TiCuGaAl [No. 47] / r²SCAN / density 6.030 g/cc / mean nearest-neighbour distance 2.692 Å / lattice parameter a 3.768 Å / lattice parameter b 3.848 Å / cell length c 3.954 Å / avg. NN distance at the Ti site (12 neighbors) 2.727 Å
MnCuSe2 [No. 115] / PBEsol+DMFT / largest long-lived d-shell local moment in the paramagnetic state 4.244 Bohr magnetons / largest instantaneous d-electron local moment 4.355 Bohr magnetons
TaRh [No. 11] / GGA-PBEsol / formation energy from the elements -0.47 eV atom⁻¹
CsLaTl2I6 [No. 146] / GGA-PBEsol / direction-averaged hole mass m_h (harmonic mean) 0.753 m₀ / isotropic shear modulus μ (Hill approximation) 2.01 GPa / E_VRH 5.64 GPa / second-order elastic constant C11 13.55 GPa / second-order elastic constant C12 11.23 GPa
CsK2I3 [No. 164] / r²SCAN / density 3.341 g/cc / mean nearest-neighbour distance 3.619 Å / lattice parameter a 5.155 Å / cell length c 12.78 Å / avg. NN distance at the Cs site (6 neighbors) 3.841 Å
Hg3ZnTe4 [No. 6], -1.2% uniaxial strain parallel to [100] / Stillinger-Weber (force field) / energy difference ΔE with respect to the unstrained lattice 0.727 meV per atom / uniaxial stress σ (positive in tension) -0.585 GPa
Sb3Al3N2As4 [No. 156] / GGA-PBEsol / formation energy from the elements 0.06 eV atom⁻¹
CaBi2ZrO6 [No. 146] / r2SCAN+D3(BJ) / formation energy from the elements -2.44 eV atom⁻¹
B2NP [No. 31], under 9 GPa pressure / r²SCAN / largest N–ligand distance in the first coordination shell 1.697 Å / ΔV/V_0 -3.630 %
B2AsSb [No. 115], shear strain of +3% between the [100] and [001] directions / PET-OMat-S (machine-learned potential) / mean κ_lat (T = 300 K) 242.9 W/m-K / κ_L (⊥ c, 300 K) 277.4 W/m-K / c-axis κ_lat at 300 K 173.9 W/m-K / orientation-averaged phonon thermal conductivity at 300 K for isotopically pure material 305.1 W/m-K
Ca3SiO [No. 74] / HSE / atomic volume 20.8 Å3/atom [measured: Ca3SiO (Pnma): volume = 20.98 Å³/atom (diffraction)]
SrCa3Li2 [P4mm] / r²SCAN / density of states within about 0.2 eV of the Fermi energy 0.955 states/eV per atom / directionally averaged bare plasma frequency 4.107 eV / bare in-plane plasma frequency ω_p,ab 4.043 eV / intraband plasma energy for polarisation parallel to the c axis 4.233 eV / orientation-averaged ρλ product 15.53 10⁻¹⁶ Ω m² / resistivity–mean free path product in the basal plane 16.02 10⁻¹⁶ Ω m²
Mn2Fe2Ni [I4mm] / r²SCAN (remark: without LO-TO splitting) / highest Γ-point phonon frequency 302 cm^-1
CaF2 [Fm-3m], -1.5% uniaxial strain along [110] / CAM-B3LYP / calculated band gap 12.64 eV [measured: unstrained CaF2 (Fm-3m): band gap = 12.0 eV (approximate value)]
Cd6SeS3Te2 [C2] / HSE / formation energy from the elements -0.69 eV atom⁻¹
Sc2O3 [No. 12], at the lattice parameters of Ga2O3 / r²SCAN (remark: doubtful: a control may not isolate what it is meant to, or may not be quite as described; without LO-TO splitting) / highest Γ-point phonon frequency 797 cm^-1 [measured: unstrained Sc2O3 (Ia-3): highest zone-centre phonon = 669 cm⁻¹ (powder, Raman)]